Calculated properties

Q: What does PET-OMat-S (machine-learned potential) give for the yttrium lutetium aluminum oxide YLuAl2O6 (No. 121) (at 20 GPa)?
A: The volume is 9.3 A^3/atom.

As measured, unstrained CuBr2 (C2/m) has a volume of 25.58 Å³/atom (293 K, diffraction).
Task: estimate the r2SCAN+D3(BJ) result for the copper bromide CuBr2 (No. 12) (-1.6% biaxial strain in the (001) plane).
Answer: volume 24.1 A^3/atom

Task: estimate the r2SCAN+rVV10 result for RuNi3Si4 (R3).
Answer: volume 11.5 A^3/atom

Q: What does PET-MAD-S 1.6 (machine-learned potential) give for the Nb-Rh-Co-Ag compound NbRhCoAg (No. 47) (+3% biaxial strain in the (001) plane)?
A: The volume is 14.7 A^3/atom.